1. luzonite-type AlGa3As4: PET-OMAD-S (machine-learned potential) cell volume per atom 22.8 Å³/atom
2. GaAl2N3 (P3m1), -2% biaxial strain in the (0001) plane: rSCAN calculated bandgap energy 3.48 eV [measured: GaAl2N3 (alloy, P63mc): band gap 4.87 eV (film, optical transmittance and reflectance)]
3. BeZnSeTe (P3m1), -1.5% biaxial strain in the (0001) plane, other dimensions held: PBE calculated bandgap energy 1.51 eV
4. niobium metal (Nb) (Im-3m), [110] axis strained uniaxially by -2%: GFN1-xTB (tight binding) energy relative to the unstrained structure 1.985 meV/atom, uniaxial stress σ (positive in tension) -2.096 GPa